Simulation summary

Compound, Space group, System, Functional, Result, measured
barium nickel trioxide (BaNiO3), "P6_3cm, #185", "temperature: 300, grain: 20, mass of: Ba, mass: 24.0", "Boltzmann equation in r2SCAN, with Ba's mass set to 24", "average lattice thermal conductivity at 300 K for a grain size of 20 nm (BTE, r2SCAN, atomic mass of one element modified) 7.03 W/(m·K)", -
SnLa3S6, "Cmc2_1, #36", -, r2SCAN+rVV10, theoretical density 4.56 g/cm³; E_hull (compound itself excluded from the hull) 76 meV atom⁻¹; cohesive energy 5.44 eV per atom; N(EF) 0.13 per eV per atom, -
ordered AgIn0.5Ga0.5Se2, "I-4, #82", -, HSE06, calculated Eg (direct) 1.18 eV; theoretical density 5.58 g/cm³; E_hull (compound itself excluded from the hull) 1 meV atom⁻¹, "AgIn0.5Ga0.5Se2 (alloy, I-42d): band gap = 1.4 eV (optical transmission edge)"
Cr8O21, "P-1, #2", -, "harmonic phonons (r2SCAN+U, with PBEsol+U's Born charges)", "r2SCAN+U frequency of the lowest zone-center optical mode (imaginary reported as negative) -26 cm^-1; r2SCAN+U wavenumber of the highest optical mode at Γ excluding the non-analytical term 1089 cm^-1; minimum phonon frequency over cell-doubling q-points calculated with r2SCAN+U (negative values indicate imaginary modes) -28 cm^-1; wavenumber of the largest imaginary mode at the r²SCAN+U level (written as negative, 0 if absent) -28 cm^-1; highest lattice vibrational frequency from r2SCAN with a Hubbard U correction 1093 cm^-1", -